In6NP2As3 (P3m1) was studied in PBEsol, where its mean atomic volume equals 25.0 Å³/atom. Within PBE, trigonal Ga₃SbPAs (P3m1) is found to have a mean atomic volume of 24.8 Å³/atom. Within optB88-vdW, orthorhombic Sr₂HfZrO₆ (Pmm2) (under 3 GPa pressure) (remark: doubtful: this method may have relaxed the cell to another structure than the given one) is found to have a mean atomic volume of 14.0 Å³/atom. Within PBEsol, tetragonal Pb₂SnTiO₆ (P4mm) is found to have a mean atomic volume of 13.0 Å³/atom. Within LDA, trigonal GeSi₃C₃Sn (P3m1) (under 12 GPa pressure) is found to have a mean atomic volume of 12.8 Å³/atom. When AlAs (F-43m) is measured, the volume is 22.67 Å³/atom (diffraction). Within PBEsol+D3, zinc-blende AlAs (F-43m) is found to have a mean atomic volume of 22.6 Å³/atom. Measurements on PtFe (P4/mmm) find a volume of 13.70 Å³/atom (diffraction). Within MACE-MPA-0 (machine-learned potential), cubic PtFe (Pm-3m) (remark: not the ground state) is found to have a mean atomic volume of 14.5 Å³/atom. Measurements on Ni2In (P63/mmc) at ambient pressure find a volume of 13.56 Å³/atom (diffraction). Within PBE, hexagonal Ni₂In (P6₃/mmc) (under 6 GPa pressure) is found to have a mean atomic volume of 13.5 Å³/atom. Within PET-MAD-S 1.6 (machine-learned potential), Hf3Ge3N8 (C2) is found to have a mean atomic volume of 12.4 Å³/atom. trigonal MnFe₅Se₆ (P-3m1) ((0001) in-plane biaxial strain of +2.4%) was studied in LDA, where its mean atomic volume equals 13.8 Å³/atom. Within rigid-ion Morse (force field), trigonal Mg₄GeSiO₈ (P3m1) ((10-10) in-plane biaxial strain of +1.5%) is found to have a mean atomic volume of 11.3 Å³/atom. Within r2SCAN+D3(BJ), tetragonal K₂CdF₂Br₂ (P4/mmm) is found to have a mean atomic volume of 26.8 Å³/atom. CoPdNi2Si8 (Cm) (at 3 GPa) was studied in PET-OMat-S (machine-learned potential), where its mean atomic volume equals 13.5 Å³/atom. Within GFN1-xTB (tight binding), tetragonal Al₂GaAs₃ (I-4m2) ((110) in-plane biaxial strain of +2%) is found to have a mean atomic volume of 22.8 Å³/atom. Measurements on unstrained GeBi2Te4 (R-3m) find a volume of 29.61 Å³/atom (diffraction). rhombohedral GeBi₂Te₄ (R-3m) ((0001) in-plane biaxial strain of -1%) was studied in LDA, where its mean atomic volume equals 30.3 Å³/atom. tetragonal MnFeCo₆ (P4/mmm) ((110) in-plane biaxial strain of -1.6%) was studied in SevenNet-0 (machine-learned potential), where its mean atomic volume equals 10.7 Å³/atom.